Within HSE06@PBE, an atomically thin sheet of MoSeTe (space group P6₃mc) (3 layers thick) (remark: doubtful: the step to a band edge, which was taken from another method's bands, may not hold here) is found to have a calculated smallest direct gap of 0.780 eV. Measurements on InAs (wurtzite, P63mc) find a band gap of 0.44 eV (nanostructure, 300 K, polarized photocurrent spectroscopy). The (11-20) surface of wurtzite InAs (space group P63mc) (12.9 Å film) was studied in HSE06, where its calculated smallest direct gap equals 1.371 eV. Measurements on BP (F-43m) find a smallest direct gap of 4.25 eV (film, photo- and electroreflectance). Within HSE06@PBE, a (101̄0)-oriented surface of wurtzite boron phosphide (space group P6₃mc) (13.8 Å thick layer) is found to have a calculated smallest direct gap of 2.226 eV. Within PBEsol, the (11-20) surface of HgMg3S2Te2 (space group P3m1) (8.6 Å film) is found to have a calculated smallest direct gap of 1.838 eV. Within HSE06@PBE, the (100) surface of Zn3S2Se (space group Imm2) (7.6 Å film) is found to have a calculated smallest direct gap of 3.567 eV. In the lab, bulk CuTe2Br (P21/c) shows an optical gap of 1.2 eV (single crystal, 298 K, spectral reflectance). A (010)-oriented surface of CuTe₂Br (space group P2₁/c) (7.2 Å thick layer) was studied in PBE, where its calculated smallest direct gap equals 0.204 eV. The (001) surface of reidite (ZrSiO4) (space group I41/a) (5.2 Å film) was studied in PBE, where its calculated smallest direct gap equals 4.238 eV. Within HSE06, the (11-20) surface of Al2PAs (space group R3m) (17.8 Å film) is found to have a calculated smallest direct gap of 2.128 eV.